DFT results

Calculations on WRu3 [P63/mmc] with r2SCAN (remark: metallic, and in good metals electrons carry most of the heat) yield a Wiedemann–Franz electronic thermal conductivity at room temperature of 26 W/m·K, a B/G ratio of 1.93, a compressional wave velocity of 6.27 km/s, a shear sound velocity of 3.47 km/s, an average acoustic velocity of 3.86 km/s, a Debye temp. of 477 K and a lower limit of lattice thermal conductivity of 1.3 W/m·K.
Calculations on NbIr5Al4 [P4/mmm] with r2SCAN (remark: metallic, and in good metals electrons carry most of the heat) yield a Wiedemann–Franz electronic thermal conductivity at room temperature of 150 W/m·K, a B/G ratio of 1.78, a compressional wave velocity of 5.71 km/s, a shear sound velocity of 3.24 km/s, an average acoustic velocity of 3.60 km/s, a Debye temp. of 446 K and a lower limit of lattice thermal conductivity of 1.2 W/m·K.
With r2SCAN, we obtain for NbMo5 [Cmmm] (remark: metallic, and in good metals electrons carry most of the heat) a Wiedemann–Franz electronic thermal conductivity at room temperature of 130 W/m·K, a B/G ratio of 2.24, a compressional wave velocity of 6.41 km/s, a shear sound velocity of 3.39 km/s, an average acoustic velocity of 3.79 km/s, a Debye temp. of 448 K and a lower limit of lattice thermal conductivity of 1.2 W/m·K.
With r2SCAN, we obtain for Ti2PtAl3 [Cmmm] (remark: metallic, and in good metals electrons carry most of the heat) a Wiedemann–Franz electronic thermal conductivity at room temperature of 29 W/m·K, a B/G ratio of 1.73, a compressional wave velocity of 6.17 km/s, a shear sound velocity of 3.53 km/s, an average acoustic velocity of 3.92 km/s, a Debye temp. of 469 K and a lower limit of lattice thermal conductivity of 1.2 W/m·K.
With r2SCAN, we obtain for Ti2MoGa [P4/mmm] (remark: metallic, and in good metals electrons carry most of the heat) a Wiedemann–Franz electronic thermal conductivity at room temperature of 29 W/m·K, a B/G ratio of 2.44, a compressional wave velocity of 5.82 km/s, a shear sound velocity of 2.99 km/s, an average acoustic velocity of 3.35 km/s, a Debye temp. of 398 K and a lower limit of lattice thermal conductivity of 1.0 W/m·K.
With r2SCAN, we obtain for BaLaSn [I4/mmm] (remark: metallic, and in good metals electrons carry most of the heat) a Wiedemann–Franz electronic thermal conductivity at room temperature of 4.3 W/m·K, a B/G ratio of 1.62, a compressional wave velocity of 3.20 km/s, a shear sound velocity of 1.86 km/s, an average acoustic velocity of 2.07 km/s, a Debye temp. of 179 K and a lower limit of lattice thermal conductivity of 0.33 W/m·K.
Calculations on Cu2MnAl Heusler alloy [Fm-3m] with r2SCAN (remark: metallic, and in good metals electrons carry most of the heat) yield a κe at room temperature (Wiedemann–Franz, PBEsol) of 110 W/m·K, a B/G ratio of 2.44, a compressional wave velocity of 5.49 km/s, a shear sound velocity of 2.83 km/s, an average acoustic velocity of 3.17 km/s, a Debye temp. of 402 K and a lower limit of lattice thermal conductivity of 1.1 W/m·K. As measured, it has a Debye temperature of 330 K (calorimetric, low-temperature specific heat).
With r2SCAN+rVV10, we obtain for In3Te4 [R-3m] (remark: metallic, and in good metals electrons carry most of the heat) an electronic thermal conductivity at room temperature from the Wiedemann–Franz law (PBEsol+SOC) of 14 W/m·K, a B/G ratio of 2.03, a compressional wave velocity of 2.93 km/s, a shear sound velocity of 1.60 km/s, an average acoustic velocity of 1.78 km/s, a Debye temp. of 169 K and a lower limit of lattice thermal conductivity of 0.35 W/m·K.
Calculations on LaPt3P [P4mm] with r2SCAN (remark: metallic, and in good metals electrons carry most of the heat) yield a Wiedemann–Franz electronic thermal conductivity at room temperature of 16 W/m·K, a B/G ratio of 2.82, a compressional wave velocity of 4.24 km/s, a shear sound velocity of 2.08 km/s, an average acoustic velocity of 2.34 km/s, a Debye temp. of 264 K and a lower limit of lattice thermal conductivity of 0.67 W/m·K. In the lab, LaPt3P (tetragonal antiperovskite, P4/nmm) shows a Debye temperature of 218 K (ceramic, calorimetric, specific heat).
With r2SCAN, we obtain for ScZrP2 [R-3m] (remark: metallic, and in good metals electrons carry most of the heat) a Wiedemann–Franz electronic thermal conductivity at room temperature of 38 W/m·K, a B/G ratio of 1.56, a compressional wave velocity of 7.13 km/s, a shear sound velocity of 4.19 km/s, an average acoustic velocity of 4.65 km/s, a Debye temp. of 522 K and a lower limit of lattice thermal conductivity of 1.2 W/m·K.
Calculations on LaNiCuZn [R3m] with r2SCAN (remark: metallic, and in good metals electrons carry most of the heat) yield a Wiedemann–Franz electronic thermal conductivity at room temperature of 21 W/m·K, a B/G ratio of 3.00, a compressional wave velocity of 4.04 km/s, a shear sound velocity of 1.94 km/s, an average acoustic velocity of 2.18 km/s, a Debye temp. of 245 K and a lower limit of lattice thermal conductivity of 0.63 W/m·K.
With r2SCAN, we obtain for MoRu3 [Pmmn] (remark: metallic, and in good metals electrons carry most of the heat) a Wiedemann–Franz electronic thermal conductivity at room temperature of 33 W/m·K, a B/G ratio of 1.87, a compressional wave velocity of 6.80 km/s, a shear sound velocity of 3.80 km/s, an average acoustic velocity of 4.23 km/s, a Debye temp. of 523 K and a lower limit of lattice thermal conductivity of 1.4 W/m·K.
With r2SCAN, we obtain for NbZn2Al [P4/mmm] (remark: metallic, and in good metals electrons carry most of the heat) a Wiedemann–Franz electronic thermal conductivity at room temperature of 99 W/m·K, a B/G ratio of 1.48, a compressional wave velocity of 6.14 km/s, a shear sound velocity of 3.66 km/s, an average acoustic velocity of 4.05 km/s, a Debye temp. of 489 K and a lower limit of lattice thermal conductivity of 1.2 W/m·K.
Calculations on NbIr3 [P6_3/mmc] with r2SCAN (remark: metallic, and in good metals electrons carry most of the heat) yield a Wiedemann–Franz electronic thermal conductivity at room temperature of 84 W/m·K, a B/G ratio of 1.69, a compressional wave velocity of 5.68 km/s, a shear sound velocity of 3.27 km/s, an average acoustic velocity of 3.63 km/s, a Debye temp. of 440 K and a lower limit of lattice thermal conductivity of 1.1 W/m·K.
Calculations on epsilon-Au3In with r2SCAN (remark: metallic, and in good metals electrons carry most of the heat) yield a κe at room temperature (Wiedemann–Franz, PBEsol) of 80 W/m·K, a B/G ratio of 6.78, a compressional wave velocity of 3.07 km/s, a shear sound velocity of 1.08 km/s, an average acoustic velocity of 1.22 km/s, a Debye temp. of 138 K and a lower limit of lattice thermal conductivity of 0.42 W/m·K.
With r2SCAN, we obtain for selenospinel CuRh2Se4 (remark: metallic, and in good metals electrons carry most of the heat) a Wiedemann–Franz electronic thermal conductivity at room temperature of 3.4 W/m·K, a B/G ratio of 4.01, a compressional wave velocity of 4.34 km/s, a shear sound velocity of 1.88 km/s, an average acoustic velocity of 2.12 km/s, a Debye temp. of 235 K and a lower limit of lattice thermal conductivity of 0.62 W/m·K. Experiment gives it a Debye temperature of 202 K (cubic spinel, ceramic, calorimetric, low-temperature specific heat).